First-principles data

- rutile titanium dioxide (#136), Ge-for-Ti substitution (Ge_{Ti}), 1 of 8 replaced: GGA-PBE (remark: doubtful) calculated widest band gap in the vicinity of the Fermi level 1.736 eV; vs experimental value: undoped TiO2 (rutile, P42/mnm): band gap = 3.0 eV (direct)
- AgKGeF6 (#216), Al-for-Ge substitution (Al_{Ge}), 1 of 4 replaced: GGA-PBEsol calculated widest band gap in the vicinity of the Fermi level 2.569 eV, calculated highest occupied to lowest unoccupied eigenvalue gap 0.000 eV
- Ge3Si3N8 (P-6), In substituting for Ge, 1 in 6: LDA (remark: doubtful: the moment doesn't fit the electron count, so bands are partly filled on this k-mesh) calculated widest band gap in the vicinity of the Fermi level 2.926 eV, calculated highest occupied to lowest unoccupied eigenvalue gap 0.000 eV
- WS2 (tungsten disulfide) (#194), neutral interstitial Li atom (Li_{i}), 24-site supercell: LDA calculated widest band gap in the vicinity of the Fermi level 0.762 eV, calculated highest occupied to lowest unoccupied eigenvalue gap 0.000 eV; vs experimental value: WS2 (layered van der Waals crystal, P63/mmc): band gap = 1.4 eV (300 K, ionic liquid-gated ambipolar transistor transfer curves)
- TiSiC2 (#156), neutral Si-site vacancy (V_{Si}), 36-site supercell: HSE calculated widest band gap in the vicinity of the Fermi level 0.717 eV, calculated highest occupied to lowest unoccupied eigenvalue gap 0.352 eV
- molybdenite (molybdenum disulfide) (#194), neutral S antisite on the Mo site (S_{Mo}), 24-atom supercell at +1% (0001) epitaxial strain: HSE (remark: doubtful) calculated widest band gap in the vicinity of the Fermi level 0.496 eV
- RbKSe3 (P1): HSE calculated widest band gap in the vicinity of the Fermi level 1.502 eV, calculated highest occupied to lowest unoccupied eigenvalue gap 1.502 eV